[PBEsol] monoclinic BaTaNbO6 (barium tantalum niobium oxide) [Cm, No. 8], -0.75% uniaxial strain along [001]: volume per atom = 15.4 Å3/atom
[HSE06] monoclinic Ge2SnTe4 [C2/m, No. 12]: volume per atom = 30.1 Å3/atom
[HISS] monoclinic Sr-Ca-Pt-Ga compound SrCa3Pt4Ga2 [C2, No. 5]: volume per atom = 22.0 Å3/atom
[HSE06] NbRu3RhAl3 [Amm2]: N(E) within ~0.2 eV of EF = 0.266 states/eV per atom
[GFN1-xTB (tight binding)] wurtzite GaN: volume per atom = 13.0 Å3/atom [measured: volume = 11.52 Å³/atom (diffraction)]
[r2SCAN+SOC] rhombohedral Ba-Cu-Au compound Ba2CuAu [R3m, No. 160]: N(E) within ~0.2 eV of EF = 0.689 states/eV per atom, Fermi velocity averaged over the Fermi surface = 3.406 10⁵ m/s
[r2SCAN+SOC] hexagonal Ti6ZnSi (titanium zinc silicide) [P-6m2, No. 187]: theoretical energy gap = 0.00 eV
[PBEsol] trigonal In5AlN4As2 [P3m1, No. 156]: G_Hill = 37.43 GPa, polycrystalline Young's modulus (Hill) = 99.62 GPa, elastic stiffness constant C11 = 158.7 GPa, elastic stiffness constant C12 = 67.64 GPa, elastic stiffness constant C13 = 61.86 GPa, elastic stiffness constant C33 = 183.8 GPa